1. Hf$_{0.762}$Cr$_{0.238}$Se$_{2}$ [No. 164], random substitutional alloy: r²SCAN+rVV10 V/N 24.0 Å³/atom
2. CuP$_{10}$ [No. 2], V$_\text{Cu}$ defect, site 2i at 0.23 0.12 0.47: HSE06 (remark: further charges may be stable) (+1/0) defect level above the top of the valence band 0.49 eV, (+1/0) defect level below the bottom of the conduction band 1.19 eV, (0/-1) defect level above the top of the valence band 0.61 eV, (0/-1) defect level below the bottom of the conduction band 1.06 eV
3. GdCd$_{2}$ [No. 191], (0001) surface, outermost layer half a plane of Gd, subsurface 2 Cd: r²SCAN surface formation energy 0.98 J/m^2
4. TlAgS [Pnma], (101) surface, ending in Ag over Tl2S: r²SCAN surface formation energy 0.30 J/m^2
5. LaCuOS [No. 129], N$_\text{O}$ defect, in the growth that favours it most: r²SCAN with HSE06 band edges ΔE$_{f}$(q = +1) with the Fermi energy at the VBM 4.00 eV, ΔE$_{f}$(q = 0) with the Fermi energy at the VBM 3.62 eV, ΔE$_{f}$(q = -1) with the Fermi energy at the VBM 3.66 eV
6. AgAl(SO4)2 [C2/m], (110) surface, ending in half a plane of O over S, half a plane of O and 2 O, from the bulk band edges: HSE06 electron affinity (EA) 4.60 eV
7. SnSe$_{0.9}$Te$_{0.1}$ [No. 62], random substitutional alloy: HSE06 calculated band gap 1.03 eV; vs experiment: undoped SnSe0.9Te0.1 (alloy, Pnma): band gap = 0.76 eV (95% dense, UV-Vis-NIR reflectance)
8. HgCd$_{2}$Se$_{3}$ [No. 9], Se$_\text{i}$ defect, in the growth that favours it most: r²SCAN+rVV10 with HSE06 band edges midgap formation energy 1.54 eV
9. VSe [No. 194], (10$\bar{1}$2) surface, outermost layer Se, subsurface 2 V, from the bulk band edges: HSE06 electron affinity (EA) 2.40 eV
10. BaSc2Si3O10 [P21/m], neutral Sc vacancy, Sc-rich: r²SCAN formation energy before relaxation 16.73 eV, net moment change 1 Bohr magnetons
11. InVO$_{4}$-III, N$_\text{O}$ defect, site 8g at 0.24 0.98 0.25: HSE06 (+1/0) defect level above the top of the valence band 0.84 eV, (+1/0) defect level below the bottom of the conduction band 3.87 eV, (0/-1) defect level above the top of the valence band 2.31 eV, (0/-1) defect level below the bottom of the conduction band 2.40 eV
12. Ba3As14 [P21/c], Ge on As's site, site 4e at 0.29 0.5 0.19, in the growth that favours it most: r²SCAN+rVV10 with HSE06 band edges (remark: further charges may be stable) midgap formation energy 0.51 eV